Calculated properties

LaMgAg (P-6m2)
functional: DFT (r2SCAN)
average volume per atom: 25.9 Å3/atom

KErSe2 (R-3m)
functional: r²SCAN+rVV10
average volume per atom: 27.9 Å3/atom

C20H10ClN5OS (P-1)
functional: r²SCAN+rVV10
average volume per atom: 11.0 Å3/atom

cubic Cr4BeZnS8 (F-43m, cubic)
functional: DFT (r2SCAN)
average volume per atom: 17.0 Å3/atom

tetragonal Ga2Ni2Ca (P4/nmm, tetragonal)
functional: DFT (r2SCAN)
average volume per atom: 16.4 Å3/atom

triclinic CrPuO6H2 (P-1, triclinic)
functional: DFT (r2SCAN)
average volume per atom: 10.3 Å3/atom

rhombohedral PtRb2H2 (R-3m, rhombohedral)
functional: r²SCAN+rVV10
average volume per atom: 27.5 Å3/atom

Ho2CrS4 (Pca21)
functional: DFT (r2SCAN)
average volume per atom: 21.0 Å3/atom

Cs2AlPu3O12 (C2/m)
functional: r²SCAN+U
average volume per atom: 16.7 Å3/atom

orthorhombic Ga2Cu5Sr (Immm, orthorhombic)
functional: DFT (r2SCAN)
average volume per atom: 16.2 Å3/atom

hexagonal SnNi7 (P-6m2, hexagonal)
functional: DFT (r2SCAN)
average volume per atom: 11.6 Å3/atom

monoclinic MnAgO2 (C2/m, monoclinic)
functional: r²SCAN+U
average volume per atom: 12.6 Å3/atom

triclinic PtLa4Br5 (P-1, triclinic)
functional: r²SCAN+rVV10
average volume per atom: 31.6 Å3/atom

tetragonal La5AsS4 (I4/mmm, tetragonal)
functional: r²SCAN+rVV10
average volume per atom: 26.1 Å3/atom

orthorhombic Ta8BaO14 (Pbam, orthorhombic)
functional: DFT (r2SCAN)
average volume per atom: 12.4 Å3/atom

orthorhombic MgNaF3 (Cmcm, orthorhombic)
functional: DFT (r2SCAN)
average volume per atom: 10.9 Å3/atom
experiment: MgNaF3 (Pnma): volume = 11.15 Å³/atom (25 K, diffraction)

monoclinic NdLa2K3O6 (C2/m, monoclinic)
functional: DFT (r2SCAN)
average volume per atom: 18.3 Å3/atom

BaSr2Zn2 (C2/c)
functional: DFT (r2SCAN)
average volume per atom: 39.1 Å3/atom

monoclinic MnCuRbBr6 (C2, monoclinic)
functional: r²SCAN+U+rVV10
average volume per atom: 32.4 Å3/atom

NiGaSn (F-43m)
functional: DFT (r2SCAN)
average volume per atom: 17.2 Å3/atom

K4Tb3HoS8 (R-3m)
functional: r²SCAN+rVV10
average volume per atom: 25.5 Å3/atom

monoclinic BiIn4Mg3 (C2/m, monoclinic)
functional: DFT (r2SCAN)
average volume per atom: 24.6 Å3/atom

orthorhombic ZnMo2Hf3 (Cmmm, orthorhombic)
functional: DFT (r2SCAN)
average volume per atom: 18.1 Å3/atom

tetragonal CrBa2O3Cl (P4/nmm, tetragonal)
functional: r²SCAN+U
average volume per atom: 17.7 Å3/atom